First-principles data

- silver cyanide (space group R3m): HSE06+D3 highest zone-centre vibrational wavenumber from HSE06, excluding the LO shift 2278 1/cm, HSE06 Raman efficiency of the most intense line above 50 cm⁻¹ 466.1 10⁻⁹ per cm and steradian, area of the dominant Raman line normalised to that of the whole spectrum, from the HSE06 hybrid functional 76 %, HSE06-calculated total Raman efficiency S_tot for shifts above 50 cm⁻¹ without LO lines 610.8 10⁻⁹ per cm and steradian, HSE06 Raman shift of the most intense line 2278 1/cm; vs measured: highest zone-centre phonon 2164 cm⁻¹ (powder, infrared spectroscopy)
- cesium tetrafluoroaurate (space group Immm): PBE0 total (electronic + ionic) dielectric constant 6.4
- ordered Hg0.5Zn0.5Se (space group P-4m2): r2SCAN+rVV10 incompressibility 60 GPa
- NbCa2N2 (space group P-3m1): r2SCAN+rVV10 mean atomic volume 16.0 Å^3/atom
- Bi2Pt3S2 (space group I2_13): DFT (PBEsol) mean atomic volume 21.3 Å^3/atom; vs measured: volume 21.25 Å³/atom (diffraction)
- CdSb2 (space group I4122): G0W0 with spin-orbit coupling calculated electronic band gap 0.31 eV
- phosphorus pentoxide (space group Fdd2): HSE06 hybrid DFT calculated minimum direct band gap 7.63 eV
- DyPSe4 (space group P-1): HSE06 hybrid DFT mean atomic volume 31.1 Å^3/atom
- HgRh4Y3 (space group R-3m), (10-11) facet: DFT (PBEsol) surface formation energy 1.62 J/m²
- YMoB4 (space group Pbam): r2SCAN meta-GGA shear elastic modulus 200 GPa, Young modulus 460 GPa
- wurtzite mercury selenide: r2SCAN meta-GGA mean atomic volume 29.6 Å^3/atom; vs measured: HgSe (F-43m): volume 28.07 Å³/atom (diffraction)
- GaPd4La2Ge3 (space group P-4m2): r2SCAN meta-GGA lowest principal value of ρe-ph at 300 K from r2SCAN with any correction for spin-orbit interaction 43.00 micro-ohm cm
- Ga4Sc4O11 (space group P1): r2SCAN+rVV10 shear elastic modulus 74 GPa, Young modulus 190 GPa
- SnFeAg2Te4 (space group I-42m): r2SCAN meta-GGA magnetic moment per atom 0.00 μB per atom
- Ag2InGaSe4 (space group I-4), temperature: 900, bands: hse06, doping: 19: Boltzmann transport with scattering in proportion to the density of states (r2SCAN's bands fitted to HSE06's, with spin-orbit coupling) thermoelectric power for 10¹⁹ electrons/cm³ at 900 K in the DOS scattering model -121 μV/K, Seebeck coefficient α at nh = 10¹⁹ cm⁻³ and T = 900 K with relaxation time τ ∝ 1/DOS 363 μV/K
- VScO3 (space group Ibca), temperature: 300, grain: 50: Boltzmann equation in the hybrid HSE06 mean relative phonon linewidth at 300 K (BTE, HSE06) 1.17 %, κC/(κP + κC) at 300 K (phonon BTE, HSE06) 6.37 %